At the DFT (PBEsol) level, Ba3 Cl2 O5 Tb2 (space group I4/mmm) ((110) in-plane biaxial strain of +1.2%) shows a lattice parameter along the a axis of 4.413 Å, a c-axis lattice parameter of 24.99 Å, a theoretical density of 6.011 g cm⁻³, a nearest-neighbor distance averaged over all atoms of 2.487 Å, a smallest first-neighbour distance of terbium of 2.146 Å and a first-shell Tb bond distance (max.) of 2.226 Å. Measurements on unstrained Ba3 Cl2 O5 Tb2 (I4/mmm) find a = 4.432, c = 24.765 Å (single crystal, 200 K, single-crystal X-ray diffraction).